Calculated properties

Formula & Symmetry & Functional & Volume [Å3/atom] & experiment \\
\hline
hexagonal AlBNP & P$\bar{6}$m2 & LDA & 14.0 & - \\
Ga2BAl3N6 & P31m & PBEsol & 9.9 & - \\
hexagonal ordered GaTe$_{0.5}$Se$_{0.5}$ & P6$_{3}$mc & PET-MAD-S 1.6+D3(BJ) (machine-learned potential) & 27.3 & - \\
trigonal Mg$_{3}$Zn$_{2}$CdTe$_{6}$ & P31m & MACE-MPA-0 (machine-learned potential) & 33.4 & - \\
monoclinic ordered CdSe$_{0.2}$Te$_{0.8}$ & Cm & PET-MAD-S 1.6 (machine-learned potential) & 33.9 & - \\
ZrSiO4 & C2 & PBEsol & 23.4 & ZrSiO4 (I41/amd): volume 10.88 Å³/atom (diffraction) \\
hexagonal BiPd & P6$_{3}$/mmc & PBE & 23.6 & volume 22.04 Å³/atom (diffraction) \\
tetragonal FePt$_{3}$Ni$_{2}$ & P4/mmm & MACE-MPA-0 (machine-learned potential) & 13.7 & - \\